Computed values

* NiPS3 (C2/m), +1% uniaxial strain along [100]: LDA maximum local spin moment 0.956 Bohr magnetons; vs experiment: unstrained NiPS3 (monoclinic layered honeycomb, C2/m): ordered moment 1.05 μB (for Ni, quoted from earlier experiment)
* β-manganese pyrovanadate (C2/m): WC+U maximum local spin moment 4.407 Bohr magnetons; vs experiment: Mn2V2O7 (alpha, triclinic, P-1): ordered moment 5.19 μB (single crystal, for Mn, 4 K, single-crystal neutron diffraction refinement)
* HgMn3Se3Te (P3m1), alternating spin-up and spin-down (11-20) planes: HISS maximum local spin moment 4.585 Bohr magnetons
* VF3 (vanadium(III) fluoride), two-dimensional structure: HSE06 (remark: doubtful: the cells may be in different spin or electronic states, so their differences needn't come from the stated change) maximum local spin moment 1.952 Bohr magnetons
* CaReF6 (R-3), -2.4% uniaxial strain along [0001]: r²SCAN (remark: doubtful: it relaxed to a cell whose proportions differ from the given one's by over 8%) maximum local spin moment 2.585 Bohr magnetons, median photon energy hν for optical transitions 11.17 eV, uniaxial tensile stress (negative in compression) -0.418 GPa
* Ca2IrAlO6 (C2/m): HSE06 maximum local spin moment 1.216 Bohr magnetons
* C6H15Cl3CuN2O (Pna21), P = 1 GPa: rVV10 maximum local spin moment 0.559 Bohr magnetons
* KCdCrBr6 (P312), (0001)-plane biaxial strain: +1%: PBEsol maximum local spin moment 2.879 Bohr magnetons, strain-induced change in total energy 0.716 meV per atom, average in-plane stress (σxx + σyy)/2 (tensile > 0) 0.367 GPa
* FePd4Au (Pmmm), spins up-up-down-down: LDA maximum local spin moment 3.053 Bohr magnetons, energy difference E − E(ferromagnetic start) 63.22 meV per Fe atom
* Co3P2O8 (P-1): PBEsol+SOC maximum local spin moment 2.623 Bohr magnetons, largest single-atom μ_orb (magnitude) 0.212 Bohr magnetons; vs experiment: Co3P2O8 (P21/c): ordered moment 3.49 μB (single crystal, for Co, 4.2 K, single-crystal neutron diffraction)
* Ba3NiO4 (R-3c), +1% uniaxial deformation along [0001]: HSE06 maximum local spin moment 1.484 Bohr magnetons
* SnB2VO6 (R-3): LDA+U maximum local spin moment 1.015 Bohr magnetons
* MgCdMn4S2Se4 (P1), in the MgCdZn4S2Se4 lattice: HSE06 maximum local spin moment 4.422 Bohr magnetons
* Heusler CeAg2In: EV93 maximum local spin moment 0.835 Bohr magnetons; vs experiment: ordered moment 0.97 μB (L2_1 (Heusler), for Ce, neutron diffraction)
* SrCr2O5 (P21/m): HSE06 maximum local spin moment 1.661 Bohr magnetons
* Sr4CrFeO6 (C2/m): r2SCANh maximum local spin moment 3.545 Bohr magnetons
* BiCrCl6 (C2), spins up-up-down: HSE06 maximum local spin moment 2.782 Bohr magnetons, ΔE relative to the FM-initialised state -0.975 meV per Cr atom
* Hf2Ru3N5 (I4/mmm), on the lattice of Hf2Ti3N5: LDA (remark: doubtful: the result may have an error that comes from the set-up or the analysis) maximum local spin moment 0.632 Bohr magnetons
* CdFeC2O6 (R-3), spins alternating (0001) planes: r²SCAN maximum local spin moment 3.591 Bohr magnetons
* Mg2Mn2S3Se (Cm), +3% strain along [001], no Poisson relaxation: MS2 maximum local spin moment 4.369 Bohr magnetons
* CsUAuS3 (Cmcm): PBEsol (remark: doubtful: the result may have an error that comes from the set-up or the analysis) maximum local spin moment 1.804 Bohr magnetons
* Li3CrH6 (C2/m): vdW-DF2 maximum local spin moment 2.794 Bohr magnetons
* CrSeBr (chromium selenide bromide) (C2/m): HLE17 maximum local spin moment 3.573 Bohr magnetons
* VHfS4 (I-4), spins alternating (101) planes: HSE12s maximum local spin moment 1.096 Bohr magnetons